r2SCAN gives HfTiN2 [P4/mmm] (-0.8% uniaxial strain along [110]) a lowest optical phonon at the zone centre (negative if imaginary) of 204.3 cm⁻¹.
GFN1-xTB (tight binding) gives Ga3P2As [Cc] a volume of 22.9 Å³/atom.
MACE-MPA-0 (machine-learned potential) gives Pt3Pd5 [Cmm2] a bulk modulus of 188 GPa.
PET-OMat-S+D3(BJ) (machine-learned potential) predicts that monoclinic ordered W$_{0.25}$Mo$_{0.75}$S$_{1.25}$Se$_{0.75}$ [Pm] ([010]–[001] shear strain: +4.5%) has an energy relative to the unstrained cell of 1.704 meV/atom and a shear stress of 0.605 GPa.
HSE06@PBE gives cubic Ge$_{2}$AlTaO$_{6}$ [Fm$\bar{3}$m] a theoretical band gap of 3.20 eV.
rSCAN gives orthorhombic titanium orthosilicate [Cmmm] a hole mass (harmonic mean over directions) of 1.866 m_e.
PBEsol predicts that hexagonal Nb$_{5}$C$_{6}$ [P6$_{3}$/mcm] (same cell size and shape as Nb$_{5}$N$_{6}$) has a mean distance to the nearest neighbour of 2.145 Å and a mean distance from the C site to its 5 nearest neighbours of 2.154 Å.
PBE+U gives monoclinic Ba$_{2}$FeCrF$_{9}$ [P2$_{1}$] a volume of 15.8 Å³/atom.
EAM (force field) gives monoclinic Fe$_{3}$PtNi$_{8}$ [C2/m] a volume of 11.2 Å³/atom.
PET-MAD-S 1.6 (machine-learned potential) gives orthorhombic ordered YAlGe$_{0.75}$Si$_{0.25}$ [Amm2] ((001) biaxial strain, ε = +3%) an energy relative to the unstrained cell of 18.36 meV/atom and a mean in-plane stress, positive in tension of 4.592 GPa.
PET-MAD-S 1.6 (machine-learned potential) predicts that rhombohedral ordered LiTa$_{0.5}$Nb$_{0.5}$O$_{3}$ [R3] has a volume of 10.5 Å³/atom.
PBEsol+D3(BJ) predicts that clinoenstatite-type magnesium metagermanate has a theoretical band gap of 2.41 eV. Measurements on MgGeO3 (Pbca) find an optical gap of 5.68 eV (polycrystal, 295 K, diffuse reflectance).